Simulation summary

NaCuSnN2 (space group No. 115) / PET-MAD-S 1.6 (machine-learned potential) / elastic stiffness coefficient c44 14.14 GPa / ν_VRH 0.343 / longitudinal wave speed c_L in a polycrystal 4.537 km/s / aggregate shear-wave velocity V_S 2.216 km/s / θ_D^el 297.7 K
LiAg2Ge (space group No. 225) / DFT-PBEsol / elastic stiffness coefficient c44 55.63 GPa / Drude ħω_p (rms average over x, y and z) 6.653 eV / directionally averaged resistivity–mean free path product 11.63 10⁻¹⁶ Ω m² / ν_VRH 0.349
SnBi2Sb2Te7 (space group P-3m1) / PET-OMat-S+D3(BJ) (machine-learned potential) / elastic stiffness coefficient c44 29.10 GPa
ordered HfGe0.5Si0.5O4 (space group No. 82) / SevenNet-l3i5 (machine-learned potential) / elastic stiffness coefficient c44 72.58 GPa / ν_VRH 0.324 / longitudinal wave speed c_L in a polycrystal 6.601 km/s / aggregate shear-wave velocity V_S 3.370 km/s / θ_D^el 518.0 K
ZrNiGe (space group No. 216), on the lattice of TiNiGe / DFT-PBE / elastic stiffness coefficient c44 100.5 GPa
ordered LiIn0.5Al0.5 (space group No. 225) / DFT-PBE / elastic stiffness coefficient c44 47.74 GPa / ν_VRH 0.273
ordered Cd0.5Hg0.5S0.5Te0.5 (space group No. 160) / DFT-PBE (remark: doubtful) / elastic stiffness coefficient c44 11.80 GPa / ν_VRH 0.360 / longitudinal wave speed c_L in a polycrystal 2.997 km/s / aggregate shear-wave velocity V_S 1.403 km/s / θ_D^el 149.1 K
ordered W0.5Mo0.5O2 (space group No. 187) / PET-OMat-S+D3(BJ) (machine-learned potential) / elastic stiffness coefficient c44 9.15 GPa
SnPbGe2 (space group No. 115) / RPBE / elastic stiffness coefficient c44 27.63 GPa / ν_VRH 0.251 / longitudinal wave speed c_L in a polycrystal 3.334 km/s / aggregate shear-wave velocity V_S 1.923 km/s / θ_D^el 197.2 K
ordered YGa0.5Al0.5O3 (space group No. 146) / MACE-MPA-0 (machine-learned potential) / elastic stiffness coefficient c44 65.31 GPa / ν_VRH 0.332 / longitudinal wave speed c_L in a polycrystal 6.932 km/s / aggregate shear-wave velocity V_S 3.480 km/s / θ_D^el 508.2 K
LiAgCl2 (space group No. 123) / MACE-MPA-0+D3(BJ) (machine-learned potential) / elastic stiffness coefficient c44 10.78 GPa / ν_VRH 0.359 / longitudinal wave speed c_L in a polycrystal 3.786 km/s / aggregate shear-wave velocity V_S 1.777 km/s / θ_D^el 221.2 K
NaAuCl2 (space group No. 123) / PET-OMat-S (machine-learned potential) / elastic stiffness coefficient c44 7.75 GPa / ν_VRH 0.437 / longitudinal wave speed c_L in a polycrystal 2.789 km/s / aggregate shear-wave velocity V_S 0.936 km/s / θ_D^el 112.5 K
CaPbP (space group No. 187) / DFT-PBEsol / elastic stiffness coefficient c44 9.62 GPa
In6PAs4Sb (space group No. 156) / PET-OMat-S (machine-learned potential) / elastic stiffness coefficient c44 21.04 GPa
ordered Zr0.5Ti0.5N (space group No. 123) / SevenNet-0 (machine-learned potential) / elastic stiffness coefficient c44 75.58 GPa / ν_VRH 0.314 / longitudinal wave speed c_L in a polycrystal 8.232 km/s / aggregate shear-wave velocity V_S 4.289 km/s / θ_D^el 640.5 K
Cs2BiPb3 (space group No. 166) / SevenNet-l3i5 (machine-learned potential) / elastic stiffness coefficient c44 6.71 GPa / ν_VRH 0.362 / longitudinal wave speed c_L in a polycrystal 2.121 km/s / aggregate shear-wave velocity V_S 0.986 km/s / θ_D^el 96.85 K
fcc palladium / vdW-DF-cx / elastic stiffness coefficient c44 76.66 GPa / ν_VRH 0.385 / longitudinal wave speed c_L in a polycrystal 4.669 km/s / aggregate shear-wave velocity V_S 2.020 km/s / θ_D^el 277.6 K [lab value: C44 71.7 GPa (single crystal), Poisson's ratio 0.39 (fcc, 298 K, annealed), longitudinal speed of sound 4540 m/s (fcc, 293 K), transverse speed of sound 1900 m/s (fcc), Debye temperature 274 K (bulk value)]
MgGeN2 (space group P3m1) / SevenNet-l3i5 (machine-learned potential) / elastic stiffness coefficient c44 53.61 GPa
wurtzite GaAs (space group P63mc), on the lattice of AlAs / MACE-MPA-0 (machine-learned potential) / elastic stiffness coefficient c44 26.47 GPa / ν_VRH 0.298 / longitudinal wave speed c_L in a polycrystal 4.705 km/s / aggregate shear-wave velocity V_S 2.525 km/s / θ_D^el 293.0 K [lab value: unstrained GaAs (F-43m): Poisson's ratio 0.24, longitudinal speed of sound 5.24 km/s, transverse speed of sound 3.35 km/s (300 K), Debye temperature 344 K (0 K)]
zinc oxide (ZnO) (space group No. 136) / SevenNet-l3i5+D3(BJ) (machine-learned potential) / elastic stiffness coefficient c44 28.30 GPa / ν_VRH 0.393 / longitudinal wave speed c_L in a polycrystal 5.492 km/s / aggregate shear-wave velocity V_S 2.303 km/s / θ_D^el 332.4 K [lab value: ZnO (P63mc): Poisson's ratio 0.351 (ceramic, 298 K, 0.5% porosity), longitudinal speed of sound 6.33 km/s; ZnO (wurtzite, P63mc): Debye temperature 416 K (extrapolated to 0 K); ZnO (zincite, P63mc): transverse speed of sound 2.803 km/s (polycrystal, 298 K, 99% dense, ultrasonic interferometry)]
Zn4InScO7 (space group No. 194) / SevenNet-0 (machine-learned potential) / elastic stiffness coefficient c44 39.47 GPa
ordered Ta0.8Nb0.2C (space group No. 139) / PET-OMAD-S (machine-learned potential) / elastic stiffness coefficient c44 106.8 GPa / ν_VRH 0.284 / longitudinal wave speed c_L in a polycrystal 6.160 km/s / aggregate shear-wave velocity V_S 3.384 km/s / θ_D^el 505.7 K
ordered Si1.5Ge0.5C (space group No. 119) / PET-MAD-S 1.6 (machine-learned potential) / elastic stiffness coefficient c44 117.1 GPa
Pb3MgSe4 (space group No. 166) / PET-MAD-S 1.6 (machine-learned potential) / elastic stiffness coefficient c44 35.47 GPa / ν_VRH 0.296 / longitudinal wave speed c_L in a polycrystal 3.379 km/s / aggregate shear-wave velocity V_S 1.818 km/s / θ_D^el 200.9 K
ZrPtGe (space group F-43m) / DFT-PBE / elastic stiffness coefficient c44 73.47 GPa / ν_VRH 0.318 / longitudinal wave speed c_L in a polycrystal 4.742 km/s / aggregate shear-wave velocity V_S 2.448 km/s / θ_D^el 301.1 K
ordered Sn0.5Ge0.5 (space group No. 156) / PET-OMat-S (machine-learned potential) / elastic stiffness coefficient c44 22.02 GPa / ν_VRH 0.254 / empirically predicted hardness H_V 3.720 GPa / longitudinal wave speed c_L in a polycrystal 3.770 km/s / aggregate shear-wave velocity V_S 2.165 km/s / θ_D^el 229.8 K
wurtzite gallium nitride (space group No. 186), on the lattice of AlN / MACE-MPA-0 (machine-learned potential) / elastic stiffness coefficient c44 78.90 GPa / ν_VRH 0.318 / longitudinal wave speed c_L in a polycrystal 7.340 km/s / aggregate shear-wave velocity V_S 3.791 km/s / θ_D^el 573.8 K [lab value: GaN (P63mc): Poisson's ratio 0.23 (biaxial strain, survey of literature data, x-ray lattice strain); unstrained GaN (P63mc): transverse speed of sound 4.44 km/s (from the single-crystal elastic constants), Debye temperature 600 K (298 K); unstrained GaN (wurtzite, P63mc): C44 100.1 GPa (0 K, through-thickness acoustic resonance), longitudinal speed of sound 8 km/s]
trigonal tellurium / PET-MAD-S 1.6+D3(BJ) (machine-learned potential) / elastic stiffness coefficient c44 27.64 GPa / ν_VRH 0.312 / longitudinal wave speed c_L in a polycrystal 2.377 km/s / aggregate shear-wave velocity V_S 1.243 km/s / θ_D^el 126.7 K [lab value: C44 31.3 GPa (single crystal, 295 K, sound velocity), Poisson's ratio 0.33 (hexagonal), longitudinal speed of sound 2610 m/s, transverse speed of sound 1.41 km/s (polycrystal, 98% dense, ultrasonic pulse-echo), Debye temperature 153 K (low temperature limit)]
In6NSb5 (space group No. 115) / PET-OMat-S (machine-learned potential) / elastic stiffness coefficient c44 25.00 GPa / ν_VRH 0.308 / empirically predicted hardness H_V 2.797 GPa / longitudinal wave speed c_L in a polycrystal 3.438 km/s / aggregate shear-wave velocity V_S 1.812 km/s / θ_D^el 189.6 K
PbSi7C8 (space group R3m) / PET-OMAD-S (machine-learned potential) / elastic stiffness coefficient c44 112.3 GPa / ν_VRH 0.206 / longitudinal wave speed c_L in a polycrystal 9.088 km/s / aggregate shear-wave velocity V_S 5.528 km/s / θ_D^el 812.6 K
CaMgPI (space group No. 160) / MACE-MPA-0+D3(BJ) (machine-learned potential) / elastic stiffness coefficient c44 14.49 GPa
rock-salt titanium nitride (space group No. 225) / optB88-vdW / elastic stiffness coefficient c44 166.9 GPa / ν_VRH 0.228 / longitudinal wave speed c_L in a polycrystal 10.08 km/s / aggregate shear-wave velocity V_S 5.984 km/s / θ_D^el 927.4 K [lab value: C44 163 GPa (cubic), Poisson's ratio 0.22 (ceramic), longitudinal speed of sound 9.4 km/s (Brillouin scattering), transverse speed of sound 5.72 km/s (Brillouin scattering), Debye temperature 636 K (B1, calorimetric, computed per mole of metal atoms only, low-temperature specific heat)]